Computed values

rhombohedral C<sub>3</sub>La<sub>2</sub>N<sub>6</sub> [#167] | r2SCAN | volume 19.4 Å³ per atom
monoclinic Bi<sub>3</sub>O<sub>7</sub>Os [#4] | r2SCAN | volume 14.4 Å³ per atom
NaLa2S3 [Immm] | r2SCAN+rVV10 | volume 24.9 Å³ per atom
ZrMoSi [Pmmn] | r2SCAN | volume 17.1 Å³ per atom
monoclinic Ba<sub>2</sub>N<sub>5</sub>W<sub>2</sub> [#12] | r2SCAN | volume 16.9 Å³ per atom
orthorhombic AuCaSrZn [#38] | r2SCAN | volume 28.0 Å³ per atom
triclinic C<sub>12</sub>H<sub>40</sub>As<sub>2</sub>Mn<sub>3</sub>N<sub>8</sub>S<sub>8</sub> [#2] | r2SCAN+rVV10 | volume 10.4 Å³ per atom
monoclinic F<sub>6</sub>Pd<sub>2</sub>Sr [#12] | r2SCAN+rVV10 | volume 15.6 Å³ per atom
monoclinic Au<sub>6</sub>MnPd<sub>2</sub> [#12] | r2SCAN | volume 16.6 Å³ per atom
monoclinic AgPd<sub>8</sub>Se<sub>2</sub> [#8] | r2SCAN | volume 16.1 Å³ per atom
monoclinic Am<sub>5</sub>CmN<sub>6</sub> [#12] | r2SCAN | volume 15.7 Å³ per atom
monoclinic LiNaPuS<sub>3</sub> [#11] | r2SCAN | volume 21.7 Å³ per atom
RbFeIrO6 [C2] | r2SCAN+U | volume 15.9 Å³ per atom
UCu2Si2 [I4/mmm] | r2SCAN | volume 15.8 Å³ per atom [experiment: volume 15.75 Å³/atom (diffraction)]
trigonal La<sub>3</sub>N<sub>2</sub>O [#164] | r2SCAN | volume 18.1 Å³ per atom
tetragonal AlY<sub>4</sub> [#87] | r2SCAN | volume 29.9 Å³ per atom